First-principles data

Compound & Symmetry & experimental value & Theory & Mean atomic volume [Å³/atom] \\
\hline
C14 ScFe$_{2}$ & P6$_{3}$/mmc, no. 194 & ScFe2 (Fd-3m): volume 14.53 Å³/atom (diffraction) & HSE06 & 15.8 \\
C15 ZrCr$_{2}$ & Fd-3m, no. 227 & volume 15.65 Å³/atom (diffraction) & HSE06+D3 & 17.3 \\
Al1 Re2 & I4/mmm, no. 139 & - & r²SCAN+rVV10 & 14.1 \\
Ba1 Cu1 O5 Y2 & Pnma, no. 62 & volume 13.67 Å³/atom (diffraction) & HSEsol & 13.2 \\